crystal  symmetry  case  method  remark  result  experiment
Pd6Ge2Si  P-62m, #189  +2.4% biaxial strain parallel to (0001)  PET-MAD-S 1.6 (machine-learned potential)  -  volume 14.7 Å³/atom  -
sodium lithium cadmium bromide Na3Li3CdBr8  C2/m, #12  +1.5% biaxial strain parallel to (100)  PW91  -  computed smallest direct gap 3.569 eV  -
titanium tantalum niobium nitride TiTaNb5N7  I4mm, #107  -  PW91  -  volume 10.7 Å³/atom  -
scandium zirconium silicide ScZr3Si4  Imm2, #44  -  DFT-PBE  -  volume 17.7 Å³/atom  -
hexagonal CdTe  -  at 1.5 GPa  DFT-PBEsol  -  volume 32.8 Å³/atom  CdTe (F-43m) at ambient pressure: volume 34.01 Å³/atom (diffraction)
PbFe2HfO6  R3  -  mBJ  doubtful  mean electron effective mass 8.24 m_e  -
cadmium zinc telluride CdZn2Te3  P3m1, #156  -  PET-OMAD-S (machine-learned potential)  -  volume 30.0 Å³/atom  -
Ta-Ni-Al compound TaNiAl2  Fm-3m, #225  -  MACE-MPA-0 (machine-learned potential)  -  bulk modulus 151 GPa  -
iron platinum phosphide FePtP  P-62m, #189  -  DFT-PBE  -  formation energy -0.19 eV/atom  -
NbRh  P4/mmm  -  DFT-PBEsol  -  lattice constant a 2.828 Å; lattice constant c 3.831 Å; density 10.61 g/cm³; mean distance to the nearest neighbour 2.769 Å  a = 2.842, c = 3.809 Å (diffraction)
rutile TiO2  P42/mnm  +4.5% shear strain between [100] and [001]  hybrid DFT (HSE06)  -  computed band gap 3.38 eV  unstrained TiO2 (rutile, P42/mnm): band gap 3.02 eV
Ru7Co  Pmmm  -  PET-OMat-S (machine-learned potential)  -  lowest optical phonon at the zone centre (negative if imaginary) 83.68 cm⁻¹  -
SnGeO4  Cmmm  -  AM05  -  lowest optical phonon at the zone centre (negative if imaginary) 58.35 cm⁻¹  -
Ti2Pt2GeSi  R3m, #160  -  MACE-MPA-0 (machine-learned potential)  -  formation energy -0.90 eV/atom  -
indium bismuth iron oxide InBiFe2O6  R3, #146  -  RPBE  -  computed smallest direct gap 0.826 eV  -
HfZrMo4  F-43m  -  LDA+SOC  -  density of states within about 0.2 eV of the Fermi level 0.563 states/eV per atom  -